Calculated properties

formula & space group & case & method & result & expt. \\
\hline
rhombohedral Zn$_{2}$ZrO$_{4}$ & No. 166 & - & r2SCAN+rVV10 & net magnetization 0.00 μB/atom & - \\
tetragonal Pt$_{5}$HgSi & No. 123 & - & isotropic Eliashberg theory in r2SCAN & r2SCAN-based critical temperature within the isotropic Migdal–Eliashberg formalism 0.5 K & - \\
cubic K$_{3}$Cu$_{3}$Sb$_{2}$ & No. 217 & - & r2SCAN+rVV10 & formation energy -0.12 eV per atom & - \\
monoclinic CuAlBr$_{2}$Cl$_{2}$ & No. 5 & - & r2SCAN+D4 & net magnetization 0.00 μB/atom & - \\
Sn3SeS2 & P31 & - & r2SCAN meta-GGA & volume 26.4 Å3/atom & - \\
calcite-type FeBO$_{3}$ & No. 167 & - & a learned potential, quasi-harmonic to first order, on a structure that the potential relaxed and DFT didn't & thermal expansion coefficient along the c axis at 300 K from a machine-learned potential 11.1 ×10⁻⁶ K⁻¹ & linear thermal expansion coefficient = 8 10⁻⁶/K (powder, 295 to 903 K, high-temperature X-ray diffraction) \\
hexagonal Zr$_{6}$ReSb$_{2}$ & No. 189 & - & r2SCAN meta-GGA & volume 22.0 Å3/atom & - \\
tetragonal CsCo$_{4}$P$_{3}$ & No. 123 & - & DFT (PBEsol) & mass per unit volume 6.02 g/cm³; density of states at the Fermi energy 0.50 per eV per atom & - \\
hexagonal TiSe & No. 187 & - & r2SCAN meta-GGA & net magnetization 0.00 μB/atom & - \\
monoclinic RbSbO$_{2}$ & No. 15 & - & r2SCAN with independent particles and HSE06's gap & electronic contribution to the relative permittivity at the independent-particle level 3.51; Abbe number 20.1; polarization-dependent absorption edge shift 0.96 eV; abs. coeff. (589 nm) 0.00 per μm & - \\
hexagonal Ta$_{3}$Re$_{3}$Si$_{2}$B & No. 189 & - & r2SCAN meta-GGA & mass per unit volume 15.50 g/cm³; E$_{compound}$ − E$_{competing}$ phases -29 meV atom⁻¹; cohesive energy (E$_{coh}$) 7.50 eV per atom; density of states at the Fermi energy 0.39 per eV per atom & - \\
Sr2Cu2Tl & R-3m & - & DFT (PBEsol) & formation energy -0.12 eV per atom & - \\
orthorhombic NbRuB$_{3}$ & No. 63 & wavelength: 450, thickness: 10 & PBEsol, from the optical spectrum & intraband plasma frequency 4.27 eV & - \\
triclinic NaBeF$_{3}$ & No. 2 & - & r2SCAN+rVV10 & wavenumber of the lowest optical phonon at the Γ point 51 cm⁻¹; maximum zone-center phonon frequency with LO-TO splitting 1040 cm⁻¹ & - \\
trigonal Rb$_{2}$C$_{6}$H & No. 164 & - & r2SCAN+rVV10, from the optical spectrum & intraband plasma frequency 3.71 eV & - \\
rhombohedral CaIn$_{2}$P$_{2}$ & No. 166 & - & r2SCAN, averaged at 300 K & direction-averaged hole mass 0.217 m_e & - \\
hexagonal UNi$_{3}$B$_{2}$ & No. 191 & - & r2SCAN meta-GGA & formation energy -0.30 eV per atom & - \\
layered LiCoO2 & No. 166 & element: Li & r2SCAN+U, harmonic & RMS displacement of Li along one axis at 298 K (r2SCAN+U) 0.107 angstrom & - \\
Li2TlSb & Fm-3m & - & r2SCAN+rVV10 & net magnetization 0.00 μB/atom & - \\
orthorhombic Zn$_{7}$Ga$_{2}$H$_{2}$Te$_{9}$ & No. 38 & - & r2SCAN meta-GGA & net magnetization 0.00 μB/atom & - \\
triclinic RbB$_{2}$F$_{7}$ & No. 1 & - & r2SCAN+rVV10 & mass per unit volume 2.84 g/cm³; E$_{compound}$ − E$_{competing}$ phases 4 meV atom⁻¹; cohesive energy (E$_{coh}$) 5.14 eV per atom & - \\
orthorhombic Rb$_{3}$YP$_{2}$ & No. 72 & - & r2SCAN meta-GGA & calculated direct gap E$_{g}$^dir 1.18 eV & - \\
Mg3GeSe4 & R3m & - & r2SCAN+rVV10 & net magnetization 0.00 μB/atom & - \\
monoclinic Ca$_{3}$In$_{2}$N$_{4}$ & No. 12 & - & r2SCAN meta-GGA & formation energy -0.66 eV per atom & - \\